Simulation summary

formula, symmetry, case, method, remark, result, measured
GaBAs2, R3m, -, PET-OMAD-S (machine-learned potential), -, formation energy 0.0 eV per atom, -
In5ScN6, P31m, -, GGA-PBEsol, -, mean electron effective mass 0.13 electron masses, -
α-chromium metal, -, -, r²SCAN, -, volume 11 Å³ per atom, volume 11.99 Å³/atom (diffraction)
Na2Au, I4/mcm, -, GGA-PBE, -, lattice constant a 7.376 Å; lattice constant c 5.684 Å; density 5.218 g/cm³; mean distance to the nearest neighbour 3.000 Å, "a = 7.415, c = 5.522 Å (tetragonal CuAl2-type, diffraction)"
In4N3Cl3, Cm, -1% biaxial strain in the (001) plane, GGA-PBEsol, -, lattice constant a 14.24 Å; lattice constant b 3.744 Å; lattice constant c 7.921 Å; density 4.931 g/cm³; mean distance to the nearest neighbour 2.208 Å; shortest distance from Cl to its first shell of neighbours 2.411 Å, -
HfIr2NiSi4, Pm, -, DFT-LDA, -, density of states within about 0.2 eV of the Fermi level 0.487 states/eV per atom, -
Pt2CuAl, P4/mmm, -1.5% uniaxial strain along [110], DFT-LDA, doubtful, mean transverse strain 0.492 %, -
ordered MgSn0.5Si0.5N2, I-4, -1.6% uniaxial strain along [001], HSE06@PBE, -, theoretical band gap 3.2 eV, -
Tl2Ga2SeTe3, Fmm2, "+1.5% uniaxial strain along [100], other dimensions held", HSE06@PBE, "doubtful: the k-points may have missed a band edge, or a crossing of bands", theoretical band gap 0.7 eV, -
ordered Ge0.75Si0.25, P-4m2, -1% uniaxial strain along [001], rev-vdW-DF2, -, lowest optical phonon at the zone centre (negative if imaginary) 81.44 cm⁻¹, -
CuI (cuprous iodide), P3m1, -1% biaxial strain in the (0001) plane, PBE+D3, -, theoretical smallest direct gap 1.746 eV, "unstrained CuI (sphalerite, F-43m): band gap 2.95 eV (298 K, direct)"
K2AgVSe4, Fddd, -, GLLB-SC, -, theoretical smallest direct gap 1.843 eV, -
RbCo9Au5, P63/mmc, -, GGA-PBE, -, lattice constant a 7.325 Å; lattice constant c 11.28 Å, -
YAlO3 (yttrium orthoaluminate), Pnma, -1% uniaxial strain along [001], GGA-PBEsol, doubtful, mean electron effective mass 1.73 electron masses, -
HfTa3C4, Pm-3m, at 5 GPa, RPBE, -, density of states within about 0.2 eV of the Fermi level 0.284 states/eV per atom, -
β-LiPb, Pm-3m, -, PBE+D3(BJ), doubtful, energy relative to the P-6m2 order -93.84 meV/atom, -